DFT results

crystal, space group, case, observed, method, remark, calculated smallest valence-to-conduction band gap at the same k-point [eV]
Mg3Cd5O8, No. 6, -, -, HSE06@PBE, -, 1.901
NaLiNb2O6, No. 146, at p = 2 GPa, -, HSE06@PBE, -, 5.130
Pb2CdCl6, No. 156, -, -, rev-vdW-DF2, -, 2.661
InAlN2, No. 156, "ε = +1% along [0001], all other strain components zero", "Al0.5In0.5N (alloy, wurtzite, P63mc): optical gap = 2.56 eV (film, sputtered on sapphire, degenerate n-type 10^20-10^21 cm-3, Burstein-Moss shifted)", HSE06@PBE, -, 1.955
YOCl, -, "sheet, in the BiOCl lattice", -, HSE06@PBE, -, 6.677
ScIn2Al3N6, No. 157, -, -, LDA, -, 2.382
LiAsF6, No. 148, under +3.38% shear between [11-20] and [1-100], -, HSE06, -, 7.552
ZB GaAs, -, -, "band gap = 1.42 eV (300 K, bulk)", HSE06, -, 1.127
K2TaNbO6, No. 123, -, -, HSE06@PBE, -, 3.841
OsGe, No. 198, biaxially strained by -0.8% in the (111) plane, -, PBE, -, 0.387
HfWO5, No. 5, biaxially strained by +1.2% in the (100) plane, -, PBEsol, -, 2.383
Hg5Se2Te3, R3m, +3% biaxial strain in the (001) plane, -, AM05, doubtful: the gap is so narrow that the bands may be crossed or inverted, 0.027
MoSSe, -, "sheet, +2% equibiaxial in-plane strain", -, PBE, -, 1.476
Y2NF2Br, No. 187, at p = 3 GPa, -, HSE06@PBE, -, 4.083
rock-salt AgCl, No. 225, biaxially strained by +1.5% in the (110) plane, "unstrained AgCl (Fm-3m): smallest direct gap = 5.1 eV (roughly, at an unstated temperature, from the absorption edge)", vdW-DF, -, 2.968
MgZnO2, No. 115, -, "MgZnO2 (alloy, P63mc): band gap = 4.5 eV (film)", GW (G₀W₀@PBE), -, 3.594
VAsO5, No. 2, biaxially strained by +3% in the (001) plane, -, r2SCANh, -, 2.345
Sr2SnTiO6, No. 123, -, -, PBE, -, 2.352
B6N5As, No. 155, -, -, GW (G₀W₀@PBE), -, 2.646
CdI2-type SnSe2, -, "ε = +1.5% along [1-100], all other strain components zero", unstrained SnSe2 (P-3m1): smallest direct gap = 1.62 eV (optical measurement), B3PW91, -, 1.703
Mg2Zn2SeTe3, Pm, +2% biaxial strain in the (001) plane, -, PBE+D3, -, 0.792
Ba2HfZrO6, No. 123, in the Pb2HfZrO6 lattice, -, PBE, -, 3.553
Ge3Si3N8, No. 6, +1% uniaxial strain parallel to [001], -, r2SCAN, -, 3.747
CdZnS2, No. 186, biaxially strained by +2% in the (10-10) plane, -, GW (G₀W₀@PBE), -, 2.101
beta-Sn3N4, P63/m, -, "Sn3N4 (γ, spinel, Fd-3m): band gap = 1.55 eV", HSE06@PBE, -, 1.298
BaCO3, R32, -, -, PBE0, -, 6.902
CdF2, Fm-3m, on the lattice of HgF2, unstrained CdF2 (Fm-3m): smallest direct gap = 8.4 eV, LDA, -, 3.234
MgZnTe2, No. 160, -0.5% uniaxial strain parallel to [11-20], -, HSE06@PBE, -, 2.163
GeSe2, No. 180, -, GeSe2 (P21/c): band gap = 2.5 eV (crystalline), r2SCAN+rVV10, -, 0.470
half-Heusler ScNiSb, No. 216, -, -, PBE, -, 1.283
In2Si2O7, C2/m, +2% biaxial strain in the (001) plane, -, GW (G₀W₀@PBE), -, 4.748
GaAlO3, No. 8, biaxially strained by -1.5% in the (001) plane, "GaAlO3 (alloy, R-3c): band gap = 6.45 eV (film, XPS energy-loss onset)", HSE06@PBE, -, 5.370